With r²SCAN+U, we obtain for orthorhombic Ni<sub>3</sub>(AsO<sub>4</sub>)<sub>2</sub> a theoretical min. direct gap of 3.12 eV.
With hybrid DFT (HSE06), we obtain for Er<sub>3</sub>InS<sub>6</sub> (Pnnm) (remark: 4f levels left out) a theoretical min. direct gap of 1.83 eV and a theoretical SOC-corrected band gap of 1.81 eV.
Calculations on K<sub>3</sub>Ag<sub>3</sub>As<sub>2</sub> (R-3m) with r²SCAN+rVV10 yield a theoretical min. direct gap of 1.28 eV.
With r²SCAN+rVV10, we obtain for Mg<sub>3</sub>CdSe<sub>4</sub> (Pmn2<sub>1</sub>) a theoretical min. direct gap of 2.71 eV.
Calculations on Bi<sub>14</sub>Te<sub>13</sub>S<sub>8</sub> (R3) with HSE06+D3 yield a theoretical min. direct gap of 0.52 eV, a theoretical SOC-corrected band gap of 0.48 eV, a density ρ of 7.81 g/cm^3 and a formation energy with respect to competing phases of 3 meV/atom.
With hybrid DFT (HSE06), we obtain for Ag<sub>2</sub>ZnSnTe<sub>3</sub>S (Cm) a theoretical min. direct gap of 0.46 eV and a theoretical SOC-corrected band gap of 0.36 eV.
Calculations on CaY<sub>2</sub>Te<sub>4</sub> (P2/m) with r²SCANh yield a theoretical min. direct gap of 1.44 eV, a theoretical SOC-corrected band gap of 1.15 eV, a density ρ of 4.96 g/cm^3 and a formation energy with respect to competing phases of 11 meV/atom.
With hybrid DFT (HSE06), we obtain for Cd<sub>2</sub>SiCAs<sub>4</sub> (I-4) a theoretical min. direct gap of 1.13 eV.
Calculations on I-phase Cu<sub>2</sub>MoS<sub>4</sub> with hybrid DFT (HSE06) yield a theoretical min. direct gap of 2.28 eV and a theoretical SOC-corrected band gap of 1.91 eV.
Calculations on YCrO<sub>3</sub> (Pnma) with r²SCAN+U yield a theoretical min. direct gap of 3.05 eV and a theoretical SOC-corrected band gap of 2.98 eV.
With hybrid DFT (HSE06), we obtain for MgP<sub>2</sub>N<sub>4</sub> (I-4) a theoretical min. direct gap of 6.24 eV.
With hybrid DFT (HSE06), we obtain for BaCu<sub>2</sub>SnS<sub>4</sub> (P3<sub>1</sub>21) a theoretical min. direct gap of 1.62 eV. Experimentally, BaCu2SnS4 (P3121) has a band gap of 1.88 eV (UV-vis diffuse reflectance).
With hybrid DFT (HSE06), we obtain for SiTeS (P2<sub>1</sub>/c) a theoretical min. direct gap of 2.48 eV and a theoretical SOC-corrected band gap of 2.37 eV.
Calculations on NiCoCr<sub>4</sub>S<sub>8</sub> (F-43m) with hybrid DFT (HSE06) yield a theoretical min. direct gap of 1.77 eV.
With hybrid DFT (HSE06), we obtain for AgBiOTe (P4/nmm) a theoretical min. direct gap of 1.04 eV.
With hybrid DFT (HSE06), we obtain for defect chalcopyrite HgGa<sub>2</sub>Se<sub>4</sub> (I-4) a theoretical min. direct gap of 1.86 eV and a theoretical SOC-corrected band gap of 1.71 eV. Experiment gives it a smallest direct gap of 1.95 eV (thiogallate, 300 K, optical) and a band gap of 1.95 eV (300 K, unpolarized, optical absorption).
With hybrid DFT (HSE06), we obtain for Sr<sub>2</sub>MnSbO<sub>6</sub> (I4/m) a theoretical min. direct gap of 2.78 eV.
With hybrid DFT (HSE06), we obtain for ScAl<sub>3</sub>N<sub>4</sub> (Cm) a theoretical min. direct gap of 5.11 eV.
Calculations on skutterudite CeRu₄P₁₂ with hybrid DFT (HSE06) yield a theoretical min. direct gap of 0.37 eV. As measured, CeRu4P12 (Im-3) has a band gap of 0.08 eV (filled skutterudite, NMR).
Calculations on Cs<sub>3</sub>Ag<sub>2</sub>F<sub>6</sub> (C2/c) with HSE06+D3 yield a theoretical min. direct gap of 2.56 eV, a theoretical SOC-corrected band gap of 2.51 eV, a density ρ of 5.30 g/cm^3 and a formation energy with respect to competing phases of 11 meV/atom.
With hybrid DFT (HSE06), we obtain for Cu<sub>2</sub>MgSiS<sub>4</sub> (I-42m) a theoretical min. direct gap of 3.02 eV. Measurements on Cu2MgSiS4 (orthorhombic, Pmn21) find a band gap of 3.2 eV.
Calculations on KCa<sub>7</sub>(O<sub>2</sub>)<sub>8</sub> (P1) with r²SCAN0 yield a theoretical min. direct gap of 2.73 eV, a density ρ of 3.14 g/cm^3 and a formation energy with respect to competing phases of 72 meV/atom.
With hybrid DFT (HSE06), we obtain for Ag2InGaO4 (P2/m) a theoretical min. direct gap of 1.79 eV, a theoretical SOC-corrected band gap of 1.68 eV, a density ρ of 7.20 g/cm^3 and a formation energy with respect to competing phases of 28 meV/atom.
With hybrid DFT (HSE06), we obtain for LiNbO3-type MgTiO<sub>3</sub> (R3c) a theoretical min. direct gap of 5.31 eV. Measurements on MgTiO3 (geikielite, R-3) find a band gap of 3.7 eV.